DFT results

InSbSeTe₂ in R3m, free-standing 2D crystal, 1-layer slab; PBE+D3(BJ); calculated smallest direct gap 0.622 eV
ZrTa₂Mo₃C₆ in P2/m; DFT-PBEsol; lattice constant a 5.422 Å; lattice constant b 3.121 Å; lattice constant c 7.677 Å; density 10.39 g/cm³; mean distance to the nearest neighbour 2.176 Å; β of the conventional cell 90.16 °
1T-TiSSe in P3m1, free-standing 2D crystal, 1-layer slab; DFT (LDA); work function 5.65 eV
Mg₂SnGeN₄ in Pc; PET-OMat-S+D3(BJ) (machine-learned potential); bulk modulus 135 GPa
Al₂InGaSb₄ in P4̄2m; DFT (r2SCAN); hole mass (harmonic mean over directions) 0.134 m_e; energy of mixing from Al3InSb4 and InGa3Sb4 in the P-43m structure 1.954 meV/atom
Ba₃GeO₅ in I4/mcm, neutral Ba vacancy (V_Ba) (10-fold site), calculated in a cell of 36 atoms; DFT (r2SCAN); net spin moment of the cell 2 μB; largest spin moment on one atom 0.454 μB
Cd₂SSe (100) in Pmn2₁, 6.2 Å thick film; DFT (LDA); mean distance to the nearest neighbour 2.478 Å; distance between the film's outermost nuclei 4.593 Å; shortest distance between two atoms 2.422 Å
ε-TiO (101̄0), 7.1 Å thick film; DFT (LDA); work function 3.80 eV [measured: TiO (phase not stated): work function = 4.7 eV (photoemission spectroscopy)]
AlNb2 in P63/mmc, (11-20) surface, 4.6 Å film; DFT-PBE (remark: doubtful: it includes the strain energy of another functional's geometry); surface energy 1.96 J/m²
Hf₃CN₂ in I4/mmm; DFT-PBE; density of states within about 0.2 eV of the Fermi level 0.234 states/eV per atom
CrSiTe₃ in R3̄; r2SCAN+rVV10; calculated widest gap near the Fermi level 0.562 eV; calculated gap between filled and empty levels 0.562 eV [measured: band gap = 0.4 eV (layered rhombohedral R-3, single crystal, 300 K, UV-visible absorption)]
HfTiO₄ in P2/c; PBEsol0; calculated smallest direct gap 5.568 eV
Li₂TaNbO₆ in R3̄; DFT-PBEsol (remark: doubtful: it includes the strain energy of another functional's geometry); energy of formation -2.77 eV per atom
MgZn₃O₄ in P3m1, neutral Zn vacancy (V_Zn) (site 1 of 3), 32-atom supercell, elemental reference states; DFT (r2SCAN); defect formation energy 6.16 eV
MoSe₂ in P6₃/mmc, substitutional Ta on the Mo site (Ta_Mo), doped at 1 in 8, biaxially strained by -2% in the (0001) plane; r2SCAN+rVV10; calculated widest gap near the Fermi level 0.798 eV; calculated gap between filled and empty levels 0.000 eV [measured: undoped MoSe2 (2H, P63/mmc): band gap = 1.08 eV (300 K, photocurrent spectroscopy)]
T2-MgAl2C2 in P-3m1, (10-11) surface, 5.2 Å film; DFT-PBE; electron affinity 2.36 eV
WSiC₂ in P6₃mc, neutral antisite Si on the C sublattice (Si_C) (4-fold site), calculated in a cell of 32 atoms; DFT-PBEsol; mean outward shift of the defect site's first shell of neighbours 0.356 Å; largest shift of a host atom 0.741 Å
TaNb₂C₃ in I4/mmm; PET-OMat-S (machine-learned potential); volume 11.4 Å³ per atom
ScGa (110) in Pm3̄m, 4.7 Å thick film; DFT (LDA) (remark: doubtful: it includes the strain energy of another functional's geometry); surface energy 1.45 J/m²
Ta2O5 in Cmmm; DFT-PBEsol; lattice constant a 3.845 Å; lattice constant b 13.01 Å; lattice constant c 3.863 Å; density 7.595 g/cm³; mean distance to the nearest neighbour 1.936 Å; mean distance from Ta to its 6 nearest neighbours 1.989 Å [measured: Ta2O5 (phase not stated): density = 8.2 g/cm³ (printed as specific gravity)]
3R-GaSe, free-standing 2D crystal, N = 4 layers; PBE+D3(BJ); cleavage energy 0.31 J/m²
ScAlB₂N₄ in P3m1; DFT (r2SCAN) (remark: doubtful: it includes the strain energy of another functional's geometry); energy of mixing from AlBN2 and ScBN2 in the P3m1 structure 28.38 meV/atom
Co₂Ni₂PtCuAl₆ in Pmm2; DFT-PBE; density of states within about 0.4 eV of the Fermi level 0.400 states/eV per atom; spin polarisation near the Fermi level 7.98 %; largest spin moment on one atom 0.448 μB
SnSTe in P3m1, free-standing 2D crystal, 1-layer slab; r2SCAN+rVV10; density of states within about 0.2 eV of the Fermi level 0.301 states/eV per atom
Ta₃SeS₃ in Cm; MACE-MPA-0 (machine-learned potential); bulk modulus 116 GPa
ZnCdS₂ in P4̄m2; DFT-PBEsol; density 4.613 g/cm³; mean distance to the nearest neighbour 2.380 Å; mean distance from Cd to its 4 nearest neighbours 2.503 Å; mean distance from Zn to its 4 nearest neighbours 2.339 Å
MgCdZn2Sn2O8 in C2/m; DFT-PBEsol; density 6.243 g/cm³; mean distance to the nearest neighbour 2.021 Å; lattice constant a 10.69 Å; lattice constant b 6.213 Å; lattice constant c 6.212 Å; β of the conventional cell 125.3 °
In2CS in R3m, (11-20) surface, 7.7 Å film; DFT (LDA) (remark: doubtful: it includes the strain energy of another functional's geometry); surface energy 0.98 J/m²
Nb₂VSi₆ (001) in C222, 6.5 Å thick film; DFT (r2SCAN); work function 3.91 eV
WMo3S8 in Pmm2; hybrid DFT (HSE06); calculated widest gap near the Fermi level 1.355 eV; calculated gap between filled and empty levels 1.355 eV
PbSe, (001)-oriented slab, approximately 9 Å thick, with Sr on the outermost Pb sites; DFT-PBEsol; calculated smallest direct gap 1.171 eV
ZrWS₄, free-standing 2D crystal; DFT-PBEsol; density of states within about 0.4 eV of the Fermi level 0.492 states/eV per atom; mean in-plane Young's modulus of the sheet 85.58 N/m